The (11-20) surface of CsBiF6 in R-3 (4.1 Å film) was studied in PBE+D3(BJ), where its ionization potential equals 9.36 eV.
Within rSCAN, rock-salt scandium phosphide in Fm-3m is found to have a density of states within about 0.2 eV of the Fermi level of 0.107 states/eV per atom.
A sheet of ordered WS1.5Te0.5 in Pmc2_1 (1 layer) was studied in LDA+SOC (remark: doubtful), where its ionization potential equals 4.92 eV.
Within PBEsol, Ti2TaMoC4 in Cm is found to have a volume of 10.2 Å³ per atom.
Ti2Mo2CN in Imm2 was studied in PBEsol, where its formation energy equals -0.69 eV per atom.
Within optB88-vdW, the (010) surface of PdSeS in Pca2_1 (17.1 Å film) (remark: doubtful: it includes the strain energy of another functional's geometry) is found to have a surface energy of 0.75 J/m².
Within EAM (force field), TaTiMo10 in I4/mmm is found to have a volume of 15.9 Å³ per atom.
ordered HfVGe0.5Si0.5 in P4mm was studied in r2SCAN+SOC, where its density of states within about 0.4 eV of the Fermi level equals 0.423 states/eV per atom.
Within PBE, a (001) film of Ta3N5 (about 10 Å thick) is found to have an ionization potential of 4.68 eV.
The (110) surface of B1 lead telluride (9.3 Å film) was studied in r2SCAN, where its calculated band gap equals 1.21 eV. Experimentally, bulk PbTe (Fm-3m) has a band gap of 0.29 eV (powder, diffuse reflectance).
The (100) surface of Pt3Au2Cu in C2/m (8.5 Å film) was studied in PBE, where its work function equals 5.25 eV.
The (100) surface of rutile GeO2 in P42/mnm (8.9 Å film) was studied in SevenNet-l3i5 (machine-learned potential), where its surface energy equals 0.79 J/m².
A V(S)[0] center in niobium disulfide in P6_3/mmc (24-atom cell, S-rich) was studied in LDA (remark: doubtful: it includes the strain energy of another functional's geometry), where its formation energy equals 2.62 eV.
A Fe(Sn)[0] center in full-Heusler TiFe2Sn (32-atom cell) was studied in PBEsol (remark: doubtful: the moment doesn't fit the electron count, so bands are partly filled on this k-mesh), where its net spin moment of the cell equals 4.213 μB and its largest spin moment on one atom equals 2.828 μB.
The (110) surface of indium phosphide (10.5 Å film) was studied in PBEsol, where its electron affinity equals 4.30 eV. As measured, it has an electron affinity of 4.38 eV (single crystal, (110) face, photoelectric threshold minus gap).
Within r2SCAN, CuPt-ordered In2AsSb in R3m (remark: doubtful: it includes the strain energy of another functional's geometry) is found to have a formation energy of -0.29 eV per atom.